Simulation summary

Formula	Space group	System	Method	Remark	Result	experiment
Ca2VO3 (calcium vanadium oxide)	No. 71	-	r²SCAN+U	-	magnetization M 0.00 μ_B/atom	-
CuHg2AlS4	I-4	-	r²SCAN+rVV10	-	magnetization M 0.00 μ_B/atom	-
HgZrS2 (mercury zirconium sulfide)	No. 166	-	DFT-HSE06	-	calculated bandgap energy 0.43 eV	-
cadmium diphosphide (CdP2)	No. 164	-	r²SCAN+D4	-	V/N 18.2 Å^3/atom	CdP2 (Pna21): volume = 23.07 Å³/atom (diffraction)
Tm2Sn2O7	Fd-3m	-	DFT-r2SCAN	4f moments left out	magnetization M 0.00 μ_B/atom	-
intermetallic VPd6Al	No. 123	gap: HSE06, wavelength: 365, period: 100, width: 30, height: 150	Meep, on PBEsol	-	wire-grid PER at 365 nm 28.5 dB; transmission of the wire grid at 365 nm 71 %	-
Mg3NiRh2	Cmmm	(100) surface, no spin	DFT-PBEsol	-	E_surf 1.65 J/m2	-
TlTiSbO6	P312	(2-1-12) surface	DFT-r2SCAN	-	E_surf 1.01 J/m2	-